Within BEEF-vdW, B1 rubidium bromide is found to have a bulk modulus of 12 GPa. As measured, it has a bulk modulus of 13.8 GPa.